C24H20N4 (I-42m): theory against experiment

### Volume
| source | value | notes |
|---|---|---|
| r2SCAN+rVV10 | 9.13 Å³/atom | calculated |
| experiment | 9.42 Å³/atom | 120 K, diffraction |